Experimentally, ThCl4 (I41/amd) has a volume of 26.98 Å³/atom (diffraction). Within r2SCAN+D4, tetragonal thorium chloride (ThCl4) [No. 88] is found to have a volume per atom of 27 Å^3/atom.

When CdF3K (Pnma) is measured, the volume is 16.13 Å³/atom (diffraction). Within vdW-DF3-opt2, cubic CdF3K is found to have a volume per atom of 17 Å^3/atom.